With v2-sregTM, we obtain for In₂CoSr (Cmcm, no. 63) a calculated bandgap of 0.0 eV. With mBEEF, we obtain for ScNaSeTe (R3m, no. 160) a hole effective mass (harmonic mean over directions) of 0.390 m_e. Calculations on ordered PbS₀.₈Se₀.₂ (C2/m, no. 12) with mTASK (remark: doubtful) yield a hole effective mass (harmonic mean over directions) of 0.174 m_e. Calculations on In₆Cd₃Hf₂La (C2/m, no. 12) with DFT-PBEsol yield a formation enthalpy of -0.2 eV per atom. With DFT-r2SCAN, we obtain for ZnRuTi₂ (P4/mmm, no. 123) (+2% uniaxial strain parallel to [001]) (remark: without LO-TO splitting) a highest Γ-point phonon frequency of 306 cm-1. Calculations on In3Ga4As7 (R3m) with PET-OMat-S+D3(BJ) (machine-learned potential) yield a formation enthalpy of -0.2 eV per atom. With PET-OMat-S (machine-learned potential), we obtain for BiPbAu (P3m1, no. 156) a Hill-averaged shear modulus GH of 4.81 GPa, an E_Hill of 13.64 GPa, an elastic tensor component C11 of 39.65 GPa, an elastic tensor component C12 of 23.84 GPa, an elastic tensor component C13 of 22.06 GPa and an elastic tensor component C33 of 36.46 GPa. Calculations on Hg₂MgTeSSe (P2₁, no. 4) with DFT-PBEsol yield a lowest ω_opt(Γ) (< 0 if imaginary) of 22.63 cm-1. Calculations on AgCu₃ (I4/mmm, no. 139) with DFT-r2SCAN yield a DOS within ~0.2 eV of EF of 0.278 states/eV per atom, a mean carrier speed at the Fermi energy of 11.52 10⁵ m/s, an unscreened plasma energy averaged over polarisation directions of 9.020 eV, an ab-plane unscreened plasma frequency of 8.944 eV, a ħω_p,c of 9.170 eV and a direction-averaged ρλ of 7.351 10⁻¹⁶ Ω m². Calculations on CuAu-ordered InCuS₂ (P4̄m2, no. 115) (+3% biaxial strain in (110), no Poisson relaxation) with LC-ωPBE yield a calculated lowest direct bandgap of 6.057 eV, a strain energy Es of 18.69 meV atom⁻¹ and a ⟨σ∥⟩ (tension positive) of 4.501 GPa. Experimentally, unstrained InCuS2 (I-42d) has a band gap of 1.57 eV. With DFT-PBEsol, we obtain for ordered BaMg₀.₅Cd₁.₅Ge₂ (C222, no. 21) ((001) biaxial strain, ε = +0.5%) a strain energy Es of 0.408 meV atom⁻¹ and a ⟨σ∥⟩ (tension positive) of 0.431 GPa. With DFT-PBEsol, we obtain for NbLaO₄ (Cmc2₁, no. 36) a static εr of 114. As measured, NbLaO4 (phase not stated) has a static permittivity of 19.3 (ceramic, sintered at 1250 C). With DFT-r2SCAN, we obtain for PbCd3SeS3 (Cm) (remark: doubtful) a hole effective mass (harmonic mean over directions) of 1.007 m_e. With DFT (LDA), we obtain for InFe₂B₂ (Cmmm, no. 65) (keeping the Fe₂AlB₂ lattice) a magnetic moment per atom of 0.3 Bohr magnetons per atom. Calculations on Cu2TiAs2 (P-3m1) (on the lattice of Cu2HfAs2) with SG4 yield a DOS within ~0.2 eV of EF of 0.298 states/eV per atom. Calculations on Zn₂Rh₃Sb (P3̄m1, no. 164) with DFT-PBEsol yield a DOS within ~0.2 eV of EF of 0.549 states/eV per atom, a Hill-averaged shear modulus GH of 46.85 GPa, an E_Hill of 130.0 GPa, an elastic tensor component C11 of 287.5 GPa, an elastic tensor component C12 of 158.7 GPa and an elastic tensor component C13 of 134.5 GPa. Calculations on Al₃AuPd₂ (P4/mmm, no. 123) with HSE12s yield a DOS within ~0.2 eV of EF of 0.213 states/eV per atom. Calculations on TaAlO₄ (F4̄3m, no. 216) with r2SCAN+D3(BJ)-ATM yield a lowest ω_opt(Γ) (< 0 if imaginary) of 37.41 cm-1, an average high-frequency dielectric constant of 2.142, a n_avg (long-wavelength limit, mean over directions) of 1.464 and a Δn (ne − no) of 0.000. Calculations on CrTi₂ (Cmcm, no. 63) with vdW-DF3-opt1 yield a DOS within ~0.2 eV of EF of 1.416 states/eV per atom. Calculations on AlIn₅As₆ (P3m1, no. 156) (-1.5% uniaxial strain parallel to [11̄00]) with DFT-HSE06 yield a calculated bandgap of 0.6 eV. With mBEEF, we obtain for In₂Ir₃Zr₂ (R3̄m, no. 166) a DOS within ~0.2 eV of EF of 0.287 states/eV per atom. With r2SCAN+SOC, we obtain for Mo₂WVSi₈ (Pmmm, no. 47) a DOS within ~0.4 eV of EF of 0.242 states/eV per atom. With PET-MAD-S 1.6+D3(BJ) (machine-learned potential), we obtain for PdRb₂F₃I (Amm2, no. 38) (remark: without LO-TO splitting) a highest Γ-point phonon frequency of 490 cm-1. Calculations on Cr3Si-type Nb₃Si with PET-OMAD-S (machine-learned potential) yield a volume per atom of 16 Å^3/atom. In experiments on Nb3Si (Pm-3m), the volume is 18.79 Å³/atom (diffraction). Calculations on Zr2TiRh9 (P-3m1) with DFT-r2SCAN yield a DOS within ~0.4 eV of EF of 0.832 states/eV per atom. Calculations on IrLa₂Te (R3̄m, no. 166) with DFT-HSE06 yield a DOS within ~0.2 eV of EF of 0.598 states/eV per atom, a mean carrier speed at the Fermi energy of 4.406 10⁵ m/s, a Hill-averaged shear modulus GH of 30.56 GPa, an E_Hill of 79.57 GPa, an elastic tensor component C11 of 107.3 GPa and an elastic tensor component C12 of 43.46 GPa. With DFT-PBEsol, we obtain for CsLaTe2 (R-3m) a hole effective mass (harmonic mean over directions) of 0.463 m_e, a Hill-averaged shear modulus GH of 14.40 GPa, an E_Hill of 36.60 GPa, an elastic tensor component C11 of 45.87 GPa and an elastic tensor component C12 of 14.02 GPa. With PET-OMat-S (machine-learned potential), we obtain for Al₂TeSe₄ (I4/m, no. 87) a bulk elastic modulus of 17 GPa. With PET-OMat-S (machine-learned potential), we obtain for RuLaBa₂O₆ (R3̄, no. 148) (+1% uniaxial strain parallel to [112̄0]) (remark: not the ground state) a volume per atom of 16 Å^3/atom. Measurements on unstrained RuLaBa2O6 (P-1) find a volume of 15.59 Å³/atom (diffraction). Calculations on Al₃Ni₂V (P4/mmm, no. 123) with DFT-r2SCAN yield a volume per atom of 13 Å^3/atom. With DFT (LDA), we obtain for AgTa₃ (Pm3̄n, no. 223) a volume per atom of 17 Å^3/atom. With DFT-PBEsol, we obtain for LiGaSn2O6 (R3) a lowest ω_opt(Γ) (< 0 if imaginary) of 152.7 cm-1, an average high-frequency dielectric constant of 4.423, a n_avg (long-wavelength limit, mean over directions) of 2.103 and a Δn (ne − no) of -0.017.